Formula; Space group; Functional; Result; experimental value
NaMn(OH)4; P-1; r2SCAN+U+rVV10; "mass per unit volume 2.71 g/cm^3; decomposition energy (negative if stable) 15 meV atom⁻¹"; -
PaNpF9; P422; hybrid DFT (HSE06); Eg^HSE06 3.86 eV; -
SrNiAl4; Cmcm; DFT (r2SCAN); calculated bandgap energy 0.00 eV; -
ScBC; P-6m2; DFT (r2SCAN); compression modulus 232 GPa; -
Be2Ti2O5; C2/m; DFT-PBE; formation energy -2.77 eV per atom; -
SrFe2S4; I422; r2SCAN linear response; "energy width of the spin-wave dispersion from a linear-response (LR) calculation 223 meV; paramagnetic Curie temperature θp from linear-response theory -2008 K; magnon velocity vm calculated by the linear-response method 102.3 km s⁻¹; T_N^MFA (linear response) 1851 K"; -
LiCuGe; Cmcm; DFT (r2SCAN); atomic volume 14.2 A^3/atom; -
spinel CuZr2S4; -; DFT (r2SCAN); net magnetic moment μ 0.00 Bohr magnetons per atom; -
Y(OH)2F; Pmmn; r2SCAN+rVV10; "mass per unit volume 3.99 g/cm^3; decomposition energy (negative if stable) 29 meV atom⁻¹; cohesive energy of the solid 5.27 eV per atom"; -
Cu2MgS2; P-3m1; HSEsol; calculated bandgap energy 2.13 eV; -
Ni(OH)2; P-3m1; r2SCAN+rVV10; calculated Eg (direct) 3.14 eV; band gap 3.5 eV (powder, UV-Vis diffuse reflectance edge)
RhTe4; Ccce; r2SCAN+rVV10; "mass per unit volume 7.55 g/cm^3; decomposition energy (negative if stable) 344 meV atom⁻¹; cohesive energy of the solid 3.13 eV per atom; D(EF) 0.75 per eV per atom"; -